First-principles data

| Crystal | Space group | System | Method | Calculated band gap [eV] | measured |
|---|---|---|---|---|---|
| Li3PS4 | P-43m | - | DD-r²SCANH | 5.9 | - |
| BaPb2N2 | P-3m1 | on the lattice of BaCd2N2 | HISS+SOC | 0.5 | - |
| CsKS | P42/mmc | - | RS-DDH | 3.6 | - |
| MgZn2Te3 | Cmc21 | - | DSH | 3.0 | - |
| Hf2Nb2Zn | I4/mmm | - | HSE | 0.0 | - |
| Li2Ta2SeS3 | P3m1 | uniaxial strain ∥ [1-100]: +0.75% | optB88-vdW | 0.7 | - |
| PbMnF6 | R-3 | - | HSEsol | 4.0 | - |
| Ti2NbRuAl4 | Pmmm | - | HSE | 0.0 | - |
| Ti2Pt2GeSn | R3m | - | WC | 0.8 | - |
| MgCd4Te5 | I-4 | - | GGA-PBEsol | 1.0 | - |
| MgLi2SiTe4 | I-42m | - | GGA-PBEsol | 1.5 | - |
| Hg5Se3Te2 | R3m | - | HSEsol+SOC | 0.0 | - |
| Mg4SSe2Te | P-4m2 | - | mBEEF | 3.0 | - |
| BaMnWO6 | P312 | uniaxial strain ∥ [11-20]: -2% | WC | 1.6 | - |
| BaZnBO3F | P-6 | +3% biaxial strain in the (11-20) plane | GGA-PBEsol | 3.5 | unstrained BaZnBO3F (P-6): optical gap = 5.56 eV (UV cut-off) |
| AuBO2 | C2/c | - | PBEsol0 | 3.8 | - |
| Zn5S4Te | R3m | - | PBEsol+D3(BJ) | 0.3 | - |
| CoGe | Pnma | -1% (010) biaxial strain | HSE | 0.0 | unstrained CoGe (P213): band gap = 0 eV (metallic, no gap) |
| GaAl2N3 | P4/nmm | - | TASK | 3.8 | GaAl2N3 (alloy, P63mc): band gap = 4.87 eV (film, optical transmittance and reflectance) |
| NiCu3 | I4/mmm | - | HISS | 0.0 | Cu0.75Ni0.25 (alloy, Fm-3m): band gap = 0 eV (metallic, no gap) |
| pyrite PtN2 | - | +0.8% (001) biaxial strain | GW (G0W0@r²SCAN) | 2.0 | - |
| InGa2Al3P6 | P-4m2 | at a pressure of 1.5 GPa | HSE | 2.2 | - |
| YTiAg4 | Cmmm | on the lattice of YScAg4 | GGA-PBEsol | 0.0 | - |
| L12 NbZn3 | Pm-3m | - | HISS | 0.0 | - |
| Al4BN5 | R3m | - | GGA-PBEsol | 2.9 | - |
| wurtzite CdO | P63mc | - | HSE | 1.1 | CdO (Fm-3m): optical gap = 2.5 eV (direct) |
| Mg2AsP3 | C2 | - | r²SCAN | 1.4 | - |
| CaMgAu2 | P4/mmm | strained +2.4% in shear between [100] and [001] | WC | 0.0 | - |
| PbGe2Cl6 | C2/m | - | HSE | 3.8 | - |
| Nb3Mo3CuAl | R3 | - | HSE | 0.0 | - |
| Li5HF4 | R-3m | +3% biaxial strain in the (0001) plane, other dimensions held | RS-DDH | 8.6 | - |
| RbAs | Cmcm | using the CsAs cell parameters | TASK | 0.0 | - |